Simulation summary

Sr2B5O9(OH)·H2O (P1, No. 1), F on the O site, Wyckoff position 1a (0.85, 0.21, 0.21)
functional: HSE06
(+1/-1) defect level above the top of the valence band: 3.90 eV
(+1/-1) defect level below the bottom of the conduction band: 3.05 eV

SrGa2As2 (P2/m), (210) surface, ending in Ga over 2 Ga, from the bulk band edges
functional: r²SCAN
E_vac − E_CBM: 2.85 eV

LaPd (Cmcm), La and Pd on each other's sites, charge: 0
functional: r²SCAN
total energy change on exchanging the positions of two nearby atoms: 2.46 eV

cobalt monoselenide (CoSe) (P-3m1, No. 164)
functional: r2SCAN+rVV10
first-neighbor distance r(Co–Se): 2.37 Å

FeSc3Si3 (20-1) surface (C2/m, No. 12), terminated by Sc over Sc2Si
functional: r²SCAN
tensile surface stress τ averaged over in-plane directions: 0.8 N/m

niobium(III) nitride (NbN) (I41md, No. 109), (103) facet, terminated by N over NbN, from the bulk band edges
functional: r²SCAN
E_vac − E_CBM: 3.46 eV

Zn2IrSc3 (130) surface (Cmmm, No. 65), terminated by half a plane of Sc over IrZn2
functional: r²SCAN
work function: 3.01 eV

Rb2CdSe2O6 (R-3m, No. 166), F on the O site
functional: r2SCAN with HSE06 band edges
(+1/0) defect level above the top of the valence band: 2.50 eV
(+1/0) defect level below the bottom of the conduction band: 2.94 eV
(0/-1) defect level above the top of the valence band: 3.53 eV
(0/-1) defect level below the bottom of the conduction band: 1.91 eV

Y3ScO6 (Cmc21), Y vacancy, site 8b at 0.2 0.39 0.05
functional: r2SCAN with HSE06 band edges
number of unpaired electrons in the +2 charge state: 1
number of unpaired electrons in the +1 charge state: 0.00
number of unpaired electrons in the 0 charge state: 1
number of unpaired electrons in the -1 charge state: 0.00
number of unpaired electrons in the -3 charge state: 0.00

open-framework elemental silicon (Si24), Si interstitial, optimal growth conditions for forming the defect
functional: r2SCAN with HSE06 band edges
ΔH_f (E_F = E_VBM + E_g/2): 2.75 eV

Re6Se7I4 (R3c, No. 161), vacant I site, Wyckoff position 6a (0, 0, 0.14)
functional: r2SCAN+rVV10 with HSE06 band edges
remark: further charges may be stable
number of unpaired electrons in the 0 charge state: 1
number of unpaired electrons in the -1 charge state: 0.00

Mg2Ir5SiB2 (P4/mbm), (100) surface, ending in B over Ir
functional: r²SCAN
work function: 5.32 eV

AlB2-type hafnium diboride (P6/mmm, No. 191), dilute-limit Si incorporation
functional: r²SCAN
remark: it replaces B; with a chemical potential of -1.6 eV for the replaced atom
enthalpy of solution from the pure element: 1.21 eV

PaCl4 (I41/amd), (100) surface, ending in Cl over PaCl2
functional: r2SCAN+rVV10
surface energy σ: 0.34 J/m²

HfCa2O4 (010) surface (Pbam, No. 55), terminated by O over Ca, from the bulk band edges
functional: r²SCAN
E_vac − E_VBM: 4.99 eV

rutile tin(IV) oxide, pair made of a H interstitial and a vacant Sn site
functional: HSE06
remark: the host may rearrange around v_Sn–H_i(0); v_Sn–H_i can rearrange into a lower defect
metastable (0/-1) defect level above the top of the valence band: 2.08 eV
metastable (0/-1) defect level below the bottom of the conduction band: 0.76 eV

silicon(IV) oxide (SiO2) (P3221, No. 154), Ag hopping between interstitial positions, α-quartz, singly positive
functional: HSE06
migration barrier along [0 0 1]: 0.06 eV

Cu2Hg0.75Mn0.25SiSe4 (Pmn21), random alloy
functional: r²SCAN
ΔH_mix: 0.9 meV/atom
regular solution parameter Ω: 0.039 eV per shared site
net magnetic spin moment μ_spin: 0.00 μB/atom
volumetric mass density: 5.91 g/cm3
(V − V_Vegard)/V_Vegard: 0.0 %

V2SrO5 (021) surface (Pmmn, No. 59), terminated by O over O and V
functional: r2SCAN+U
E_SS − E_V (filled surface states): 0.76 eV
E_CBM − E_SS (lowest unoccupied surface state): 0.27 eV
tensile surface stress τ averaged over in-plane directions: 0.4 N/m

WBi6O12 (10-10) surface (R-3, No. 148), terminated by Bi over BiO (out of BiO2), half a plane of O, O (out of BiO2) and BiO2, from the bulk band edges
functional: HSE06
E_vac − E_CBM: 1.76 eV

rock-salt SrSe (Fm-3m), (110) surface, ending in half a plane of SrSe over SrSe, from the bulk band edges
functional: r2SCAN+rVV10
E_vac − E_CBM: 2.24 eV
experiment: SrSe (Fm-3m): electron affinity = 1.77 eV (temperature dependence of conductivity and thermionic emission)

ordered Cd0.5Zn0.5S (Pna21, No. 33)
functional: r2SCAN with HSE06 band edges
p-type pinning energy E_pin(p) − E_VBM: -0.25 eV
n-type pinning energy below the conduction band minimum: -0.36 eV

ScNb0.9Ta0.1O4 (P2/c), random alloy
functional: r²SCAN
ΔH_mix: 0.0 meV/atom
regular solution parameter Ω: -0.001 eV per shared site
volumetric mass density: 5.01 g/cm3
(V − V_Vegard)/V_Vegard: 0.0 %

Mn4SiO7TeBr2 (P21/m, No. 11)
functional: r2SCAN+U+rVV10
energy above the ground-state hull: 0.0 meV/atom
volumetric mass density: 4.71 g/cm3
heat of formation with spin-orbit effects included: -1.962 eV per atom